## layered lithium cobaltate, +1.5% uniaxial strain along [0001]
revPBE results
V/N: 9 Å³/atom
measured: unstrained LiCoO2 (R-3m): volume 8.06 Å³/atom (diffraction)

## Al2LaPrSi2 (Imm2)
PET-OMat-S (machine-learned potential) results
remark: without LO-TO splitting
highest-frequency Γ mode without LO–TO splitting: 417 cm⁻¹